First-principles data

When YCuO2 (space group P21/m) (no spin) is calculated with r2SCAN+U, the ΔE_f is -2.59 eV atom⁻¹. We ran r2SCAN meta-GGA on triclinic MnZn15Ge16SbAs24P7 (space group P1) and found that its maximum local magnetic moment is 4.03 μ_B, its volume magnetization μ_0M is 0.00 T and its FM stabilisation energy against the most favourable competing order is -4 meV per magnetic atom. When a (01-11)-oriented trigonal Zn17Hf18N36 surface (space group P3m1) is calculated with r2SCAN meta-GGA, the γ_surf is 1.23 J/m^2. When a (312)-oriented orthorhombic CuSi2P3 surface (space group Imm2) is calculated with r2SCAN meta-GGA, the γ_surf is 0.99 J/m^2. When hexagonal lanthanum sesquioxide (space group P-3m1) is calculated with r2SCAN meta-GGA, the average volume per atom is 16.4 Å³ per atom. Measurements on La2O3 (Ia-3) find a volume of 18.62 Å³/atom (diffraction). When a (010)-oriented monoclinic Ca3MoO6 surface (space group P21/c) is calculated with r2SCAN meta-GGA, the γ_surf is 1.04 J/m^2. We ran r2SCANh on triclinic CuZn7Ge7TaO24 (space group P1) and found that its net spin moment is 0.00 μB/atom. We ran r2SCAN meta-GGA on a (001)-oriented orthorhombic CsGa(NH2)F3 surface (space group P212121) and found that its γ_surf is 0.14 J/m^2. When a (001)-oriented tetragonal Sr4Ti3GeO12 surface (space group P4/mmm) is calculated with r2SCAN meta-GGA, the γ_surf is 1.24 J/m^2. We ran r2SCAN meta-GGA on K3Y15Sn4Se14 (space group P-1) and found that its net spin moment is 0.00 μB/atom. When trigonal CoCuGa2Ge (space group P3m1) is calculated with r2SCAN meta-GGA, the ΔE_f is -0.08 eV atom⁻¹. We ran r2SCAN+U on KAg23Ni7InF48 (space group P-1) and found that its maximum local magnetic moment is 1.68 μ_B, its volume magnetization μ_0M is 0.07 T, its absolute value of the spin polarization at E_F is 92 % and its FM stabilisation energy against the most favourable competing order is 12 meV per magnetic atom. When Zn6In5GaAs6Te6 (space group Pm) is calculated with HSE06 hybrid DFT, the calculated bandgap energy is 1.29 eV. When the (02-1) surface of NaLi6Pb8Cl24 (space group P-1) is calculated with r2SCAN meta-GGA, the γ_surf is 0.27 J/m^2. We ran r2SCAN+rVV10 on the (111) surface of Hf2Zr4AgHg (space group Pmmm) and found that its work function φ is 3.56 eV. When orthorhombic Co2GeAs5 (space group Imm2) (no spin) is calculated with r2SCAN meta-GGA, the ΔE_f is -0.18 eV atom⁻¹.